DFT results

r2SCAN+rVV10 run on KCoTeCl in P4/nmm finished: theoretical density = 3.68 g/cm3, energy above the lowest-energy combination of other phases = 186 meV per atom, cohesive energy (E_coh) = 3.46 eV per atom
r²SCAN run on TiCoP in Pnma finished: theoretical density = 6.36 g/cm3, energy above the lowest-energy combination of other phases = -153 meV per atom, cohesive energy (E_coh) = 5.40 eV per atom, density of states at the Fermi level = 0.17 per eV per atom
r2SCAN+rVV10 run on TlAl₄As₅ in I4̄ finished: theoretical density = 4.77 g/cm3, energy above the lowest-energy combination of other phases = 28 meV per atom, cohesive energy (E_coh) = 3.73 eV per atom
r²SCAN run on CaTh₂S₄ in I4̄2d (remark: the magnetic order is undecided) finished: net spin moment = 0.03 μB per atom
r²SCAN run on LaIrF₆ in R3̄m finished: E_form = -2.96 eV per atom
r2SCAN+rVV10 run on α-Pb₃O₂(SO₄) finished: mean atomic volume = 16.5 Å3/atom [measured: volume 16.23 Å³/atom (diffraction)]
HSE run on AgScTe₂ in I4̄2d finished: calculated E_gap = 2.18 eV
r2SCAN+rVV10 run on RbCr₂SbTe₂ in P6₃/mmc finished: E_form = -0.56 eV per atom
r²SCAN run on Fe₃Zn in Cmmm finished: mean atomic volume = 12.2 Å3/atom
r²SCAN run on Rb₂LiInF₆ in C2/c, NM calculation finished: calculated E_gap = 6.26 eV
GGA-PBE run on LaCo₂Ir₃ in P6/mmm finished: net spin moment = 0.00 μB per atom
HSE run on CsF₂ in I4/mmm finished: calculated E_gap = 2.80 eV